Calculated properties

crystal; symmetry; system; functional; remark; result; measured
GeTaO4; Cmcm; -; DFT (r2SCAN); -; formation energy -2.4 eV/atom; -
rhombohedral HfNScSe₂; R3̄m; no spin; r²SCAN+rVV10; -; "calculated density 6.91 g/cm^3; cohesive energy 6.13 eV/atom"; -
orthorhombic AlB₁₂Co₂TiV₃; Imm2; compare: mixture; RPBE against the same mixture relaxed again; -; ΔE_RPBE vs. competing-phase mixture 29 meV atom⁻¹; -
trigonal Au₂InScSnTh; P3m1; -; DFT (r2SCAN); -; net magnetization 0.0 Bohr magnetons per atom; -
cubic Mo₂N (dimolybdenum nitride); Fd3̄m; (100)-oriented surface; DFT (r2SCAN); -; surface energy γ 2.3 J/m2; -
zinc blende lithium iodide; F4̄3m; type: rock salt; the RPA on a second structure type (on r²SCAN's orbitals); -; "RPA relative energy of the rock-salt structure 12 meV atom⁻¹; magnitude of the RPA total-energy difference relative to the rocksalt (B1) phase 12 meV atom⁻¹"; -
Tl2Ca2O5; Cmc21; -; DFT (r2SCAN); -; net magnetization 0.0 Bohr magnetons per atom; -
orthorhombic yttrium boride Y₄B₃; Pmm2; -; DFT (r2SCAN); -; "calculated density 4.58 g/cm^3; energy relative to competing phases 30 meV atom⁻¹; cohesive energy 5.38 eV/atom; density of states at the Fermi level 0.49 per eV per atom"; -
tetragonal Mn₃Se₅Si; I4̄m2; -; r²SCAN+rVV10; -; net magnetization 0.0 Bohr magnetons per atom; -
Mg5Be7As8; C2/m; -; r²SCAN+rVV10; -; "modulus of rigidity 49 GPa; elastic modulus 123 GPa"; -
monoclinic silver hafnium oxide Ag₂HfO₃; Cm; -; DFT (r2SCAN); -; net magnetization 0.0 Bohr magnetons per atom; -
orthorhombic tungsten telluride; -; -; r²SCAN+rVV10; -; formation energy -0.1 eV/atom; formation enthalpy = -38 kJ/mol (single crystal, 298.15 K, fluorine combustion calorimetry)
tetragonal Co₄Pd intermetallic; I4/m; (110)-oriented surface; r²SCAN+rVV10; -; surface energy γ 2.6 J/m2; -
CuAu2TiSe4; R-3m; -; r²SCAN+rVV10; -; "calculated density 8.35 g/cm^3; energy relative to competing phases 224 meV atom⁻¹; cohesive energy 3.77 eV/atom; density of states at the Fermi level 0.59 per eV per atom"; -
monoclinic CaSbSi₂; P2₁; -; DFT (r2SCAN); -; calculated smallest direct gap 0.19 eV; -
trigonal BeSiN₂ (beryllium silicon nitride); P3m1; (011̄1)-oriented surface; DFT (r2SCAN); may be polar; surface energy γ 2.4 J/m2; -
rhombohedral sodium iron antimonide NaFe₄Sb₁₂; R3; -; DFT (r2SCAN); -; "max. atomic moment 2.78 μ_B; spontaneous magnetization 0.00 T; Fermi-level spin polarization magnitude 0.00 %; magnetic energy difference ΔE = E_other − E_FM (lowest-energy other order) -31 meV per magnetic atom"; NaFe4Sb12 (Im-3): ordered moment = 0.25 μB (for Fe)
orthorhombic C₂Fe₄GeLu₂Si; Amm2; element: C, hole: whole; r²SCAN, with a whole hole; may be 1 to 2 eV off in a magnet with no gap; "energy of the first inflection in the carbon K-edge XANES in the full core-hole (FCH) approximation 282.3 eV; position of the first C K-edge XANES peak (full core hole) 283.6 eV; position of the carbon K-edge absorption maximum in the full core-hole (FCH) approximation 290.3 eV"; -
cubic calcium nickel oxide CaNiO₂; Fd3̄m; -; r²SCAN+U; -; "calculated density 4.87 g/cm^3; energy relative to competing phases 65 meV atom⁻¹"; -
monoclinic titanium tantalum oxide TiTa₂O₇; C2/c; no spin; r²SCAN+rVV10; -; "calculated density 7.66 g/cm^3; cohesive energy 7.34 eV/atom"; -
tetragonal GePa₂S; P4/mmm; -; the RPA on the bulk modulus (on r²SCAN's orbitals); -; RPA bulk modulus 136 GPa; -
rhombohedral lutetium silver bromide LuAg₃Br₆; R3̄; -; r²SCAN+rVV10; -; formation energy -1.1 eV/atom; -
Ca4TeSe3; R-3m; -; r²SCAN+rVV10; -; volume 27 Å3/atom; -
tetragonal Cs₂Ge₄S₁₀Zn; I4̄; start: r²SCAN; G₀W₀@r²SCAN; -; "minimum direct band gap E_g (G0W0 on r2SCAN) 4.69 eV; direct QP gap minus fundamental QP gap (G_0W_0 from r2SCAN) 0.21 eV"; -